Q: What does r2SCAN give for orthorhombic CaCe2B2N4 in Immm, orthorhombic?
A: The volume is 13 Å³ per atom.

Q: What does r2SCAN give for B2 LaAg?
A: The volume is 28 Å³ per atom.
Measurements on it find a volume of 26.58 Å³/atom (diffraction).

Q: What does PBEsol give for Ru63Cu in Fmm2?
A: The volume is 13 Å³ per atom.

Task: estimate the r2SCAN result for monoclinic Ba2Mg(AsO4)2 in P21/c, monoclinic.
Answer: volume 16 Å³ per atom

Task: estimate the r²SCAN+rVV10 result for hcp Zn in P63/mmc (no spin).
Answer: volume 14 Å³ per atom
In the lab, Zn (P63/mmc) shows a volume of 15.21 Å³/atom (diffraction).

Task: estimate the r2SCAN result for orthorhombic PdIn6Sn2 in Amm2, orthorhombic.
Answer: volume 25 Å³ per atom

Q: What does HSE06 give for rhombohedral Y3MoO6 in R-3, rhombohedral?
A: The volume is 14 Å³ per atom.

Task: estimate the r2SCAN result for triclinic Sc7W12ReO48 in P1, triclinic.
Answer: volume 18 Å³ per atom

Task: estimate the r2SCAN result for hexagonal ScMoGe in P-62m, hexagonal.
Answer: volume 17 Å³ per atom

Task: estimate the PBEsol result for LiTb16P15 in Im-3m.
Answer: volume 22 Å³ per atom

Q: What does r2SCAN give for CaCd3 in Pnma?
A: The volume is 25 Å³ per atom.

Q: What does r2SCAN give for monoclinic Mg2PN3 in Cc, monoclinic?
A: The volume is 11 Å³ per atom.
As measured, Mg2PN3 (Cmc21) has a volume of 10.87 Å³/atom (diffraction).

Q: What does r2SCAN give for tetragonal DyPaO4 in I41/amd, tetragonal?
A: The volume is 13 Å³ per atom.

Task: estimate the r2SCAN result for cubic Ni27GaSi26 in Pm-3m, cubic.
Answer: volume 11 Å³ per atom

Q: What does r²SCAN+rVV10 give for hexagonal RbHgAs in P63/mmc, hexagonal?
A: The volume is 31 Å³ per atom.

Task: estimate the r²SCAN0 result for cubic Ba16O15Cl in Im-3m, cubic.
Answer: volume 22 Å³ per atom